Simulation summary

We ran r²SCAN+rVV10 on the (10-10) surface of ZnSi2CN2 (space group P63mc) and found that its VBM depth below vacuum is 5.72 eV.
We ran an estimate of Ce³⁺'s light (r²SCAN+U ΔSCF and a learned potential's force constants) on LaYO3 (space group R3c) and found that its estimated ΔE_Stokes(Ce³⁺) is 1.03 eV and its estimated FWHM of each of the two Ce³⁺ emission bands at 300 K is 408 meV.
When CsKSr2Mg8Al6Si2N16 (space group P2/m) is calculated with r2SCAN, the shear modulus of elasticity is 81 GPa and the Young modulus is 200 GPa.
We ran r²SCAN+U on Co6O7(OH)5 (space group P1) and found that its E_form is -1.14 eV/atom.
We ran r²SCAN+rVV10 on La3Te3S (space group R3c) and found that its E_form is -1.98 eV/atom.
When the (0 1 0) ZnGeO3 surface (space group C2/c) is calculated with r2SCAN, the VBM depth below vacuum is 7.50 eV.
When Heusler Ni2NbSn is calculated with r²SCAN+rVV10, the bulk modulus is 195 GPa.
We ran r2SCAN on Ti4WMoBi2 (space group P4/mmm) and found that its shear modulus of elasticity is 54 GPa and its Young modulus is 144 GPa.
We ran r2SCAN on SbB7O12 (space group P-1) and found that its bulk modulus is 25 GPa.
We ran HSE06+D3 on CaLaPTe (space group R3m) and found that its calculated band gap is 1.21 eV.
When Fe2N (space group Pnnm) is calculated with r2SCAN, the net magnetic moment μ is 0.00 μB per atom. Experiment gives Fe2N (ζ, Pbcn) a saturation moment per atom of 0.033 μB.
We ran r2SCAN on NiZr7Te14 (space group P3) and found that its E_form is -1.01 eV/atom.
When the (01-12) surface of AuInS2 (space group R-3m) is calculated with r2SCAN, the non-dissociative H2 adsorption energy with the r2SCAN functional is -0.05 eV.
When the (10-12) surface of SrAs (space group P-62m) is calculated with r2SCAN, the γ_surf is 0.75 J/m2.
When the (1 1 2) K2CeHgF8 surface (space group P4/n) is calculated with r2SCAN, the γ_surf is 0.33 J/m2.
We ran r2SCAN on Mn2Al3Si (space group P4mm) and found that its E_form is -0.22 eV/atom.
When a neutral O vacancy in wolframite InTaO4 (space group P2/c) is calculated with HSE06, the vacancy-induced change in total magnetic moment is 0.00 μ_B.
When the (0 1 0) MnMoN2 surface (space group Pbcm) is calculated with r2SCAN, the γ_surf is 2.26 J/m2.
We ran r²SCAN+rVV10 on NbNF (space group P4/mmm) and found that its volume is 12.1 Å^3/atom.
We ran r²SCAN+rVV10 on Mg6ZnAlSbTe7 (space group Pmn2_1) and found that its theoretical density is 4.05 g/cm³, its decomposition energy (negative if stable) is 11 meV atom⁻¹ and its cohesive energy (E_coh) is 3.15 eV/atom.
We ran r²SCAN+rVV10 on PrClF2 (space group Pnma) and found that its theoretical density is 5.06 g/cm³ and its decomposition energy (negative if stable) is 23 meV atom⁻¹.
We ran r2SCAN on CsRbHg (space group R3m) and found that its volume is 68.5 Å^3/atom.
When LiAl7O2N6 (space group P2/m) is calculated with r2SCAN, the E_form is -1.95 eV/atom.
We ran the study of a defect (r²SCAN+rVV10, along one configuration coordinate) on Sb incorporated on the Te sublattice in CuBe2InTe4 (space group I-4) and found that its room-temperature linewidth of the acceptor emission band is 0.22 eV and its Huang-Rhys factor of the defect is 4.1.
When Ca4YNi8Si2 (space group I4_1/a) is calculated with r2SCAN, the E_form is -0.35 eV/atom.
We ran r2SCAN on K2NbMo7S16 (space group P1) and found that its E_form is -1.01 eV/atom.
When In3GaO6 (space group Pna2_1) is calculated with HSE06, the net magnetic moment μ is 0.00 μB per atom.
When Ga incorporated on the Zn sublattice in Zn(N3)2 (space group P2_1/c) is calculated with the study of a defect in HSE06 (with r²SCAN+rVV10's lattice and size correction), the E_A − E_VBM of the defect (HSE06) is 3.39 eV, the deepest defect level from the nearest band edge (HSE06) is 1.58 eV and the impurity donor depth below the bottom of the conduction band with the HSE06 hybrid functional is 1.58 eV.
When KXe34F (space group P-6m2) is calculated with HSE06, the calculated band gap is 1.66 eV.
When In2Ga13SbO24 (space group P1) is calculated with r²SCANh, the calculated band gap with SOC is 2.15 eV, the theoretical density is 6.11 g/cm³ and the decomposition energy (negative if stable) is 62 meV atom⁻¹.
We ran r²SCAN+rVV10 on LiB32P32 (space group P-43m) and found that its E_form is -0.46 eV/atom.
When 1T-HfS2 is calculated with G0W0@r²SCAN (with r²SCAN's spin-orbit coupling added), the calculated direct bandgap E_g,dir (G0W0 with SOC) is 3.13 eV and the calculated ΔE_g (direct minus fundamental, SOC-corrected G0W0) is 0.82 eV.